Computed values

r2SCAN gives La$_{3}$Li$_{2}$Sn$_{2}$ in No. 71 (+2.4% isotropic strain within the (001) plane) a mean atomic volume of 30.6 Å³ per atom.

PBE0-1/3 predicts that GaN$_{6}$Sc$_{5}$ in No. 12 has a calculated VBM–CBM gap of 2.85 eV.

r2SCAN gives CoCuLu$_{2}$O$_{6}$ in No. 148 a density ρ of 9.123 g/cm^3, a mean NN distance of 1.956 Å, a cell length a of 5.376 Å, a cell parameter along the c axis of 12.40 Å and an average of the 9 shortest interatomic distances from the Lu site of 2.483 Å.

PBEsol gives PuSi in Pnma a formation energy per atom of -0.61 eV atom⁻¹.

HSE06 gives GePd in No. 194 a bulk modulus B of 137 GPa.

HSE06 gives IrMo$_{4}$Ti$_{5}$ in No. 123 a mean atomic volume of 15.3 Å³ per atom.

AM05 gives Fe3Ga in Immm a DOS near E$_{F}$ (about ±0.2 eV) of 0.755 states/eV per atom, a Fermi velocity averaged over the Fermi surface of 3.001 10⁵ m/s, a spin polarization near the Fermi level of -29.46 % and a highest spin moment of any atom of 2.279 μB. In experiments on Fe3Ga (Fm-3m), the ordered moment is 2.18 μB (for Fe, 298 K, site D).

r2SCAN predicts that Hf$_{2}$InV in No. 123 has a mean atomic volume of 19.6 Å³ per atom.

PBEsol gives FeP$_{2}$Rh in No. 11 a DOS near E$_{F}$ (about ±0.2 eV) of 0.248 states/eV per atom.

HSE06 predicts that As$_{3}$Cd$_{2}$CsMg$_{2}$ in No. 115 has a formation energy per atom of -0.57 eV atom⁻¹.

PBEsol predicts that HfN$_{4}$WZr$_{2}$ in No. 12 has a formation energy per atom of -1.50 eV atom⁻¹.

PET-OMAD-S (machine-learned potential) gives Ag$_{3}$S$_{4}$TiTl in No. 215 a mean atomic volume of 24.7 Å³ per atom.

PBEsol predicts that In4AlP4Sb in Imm2 (at 1 GPa) has an onset of the high-absorption region (α ≥ 10/μm) of 1.980 eV, a R at 589 nm of 37.28 %, a n at 589 nm of 4.047, a n at 193 nm of 1.041 and an imaginary part of the refractive index at 193 nm of 2.382.

HSE06+D3 predicts that C$_{4}$H$_{6}$I$_{2}$N$_{2}$Zn in No. 63 (pressurized to 8 GPa) has a calculated lowest direct bandgap of 4.123 eV.

LDA predicts that CdGeI$_{4}$ in No. 12 (remark: doubtful) has an electron band mass of 0.31 mₑ.

PBEsol gives LaPtSi$_{2}$ in No. 63 a mean atomic volume of 19.1 Å³ per atom.

SevenNet-l3i5 (machine-learned potential) gives Rb2CaSe2O8 in R-3m (on the lattice of Rb2PbSe2O8) a G$_{VRH}$ of 11.38 GPa, a Hill-averaged Young's modulus of 29.53 GPa, an elastic tensor component C$_{11}$ of 46.99 GPa, an elastic tensor component C$_{12}$ of 25.78 GPa, an elastic tensor component C$_{13}$ of 9.77 GPa and an elastic tensor component C$_{33}$ of 39.04 GPa.

revTPSS predicts that LuTi2FeN in P4/mmm (at 3 GPa) has a mean atomic volume of 14.2 Å³ per atom.

SCAN predicts that Be$_{4}$HgS$_{3}$Se$_{2}$ in No. 44 has a calculated lowest direct bandgap of 2.174 eV.

LDA gives C$_{12}$H$_{24}$As$_{2}$Te$_{2}$ in No. 2 (remark: doubtful: it includes the strain energy of another functional's geometry) a formation energy per atom of -0.10 eV atom⁻¹.

PBEsol gives CoAg2Al2 in R3m (spins ferromagnetic) a cell length a of 2.814 Å, a cell parameter along the c axis of 32.26 Å, a density ρ of 7.400 g/cm^3 and a mean NN distance of 2.614 Å.

r2SCAN gives C$_{3}$Ge$_{2}$Si$_{2}$Sn in No. 1 (+1.2% isotropic strain within the (001) plane) a mean atomic volume of 14.5 Å³ per atom.

LDA gives S$_{5}$TeTi$_{3}$ in No. 157 (at the lattice parameters of Hf$_{3}$S$_{5}$Te) a calculated VBM–CBM gap of 0.23 eV.

GW (G0W0@r2SCAN) predicts that As$_{7}$B$_{3}$Ga$_{4}$ in No. 160 (-2% isotropic strain within the (0001) plane) has a calculated VBM–CBM gap of 0.87 eV.

PET-OMat-S (machine-learned potential) gives rock-salt HfN in Fm-3m a mean atomic volume of 11.6 Å³ per atom. Experimentally, HfN (Fm-3m) has a volume of 11.53 Å³/atom (diffraction).

LDA predicts that Pd2SeS3 in P21 (-2.4% biaxial strain in the (001) plane, other dimensions held) has a DOS near E$_{F}$ (about ±0.4 eV) of 0.158 states/eV per atom.

MGGAC predicts that As$_{2}$S$_{3}$ in No. 2 (+1% isotropic strain within the (001) plane) has a calculated lowest direct bandgap of 2.902 eV. Experimentally, unstrained As2S3 (phase not stated) has a smallest direct gap of 2.8 eV (single crystal, absorption).

PBEsol gives O$_{8}$TaV$_{3}$ in No. 148 a v$_{t}$ (polycrystal) of 3.393 km s⁻¹ and a θ$_{D}$ from elastic constants of 540.2 K.

r2SCAN+D3(BJ) predicts that I$_{4}$SW in No. 2 (remark: doubtful) has an electron band mass of 1.91 mₑ.

HSE06 gives C$_{2}$Lu$_{3}$ in No. 164 (remark: without LO-TO splitting) a top zone-centre optical mode of 568 cm^-1.

HSE06 predicts that Mn3As in P6322 (remark: not the ground state) has a highest spin moment of any atom of 3.502 μB.

PBEsol gives Al$_{3}$GaSe$_{6}$ in No. 8 (-1.5% isotropic strain within the (001) plane) a hole effective mass (harmonic mean over directions) of 0.413 mₑ, a strain energy E$_{s}$ of 2.769 meV atom⁻¹ and a mean in-plane stress σ$_{∥}$ (positive = tensile) of -0.960 GPa.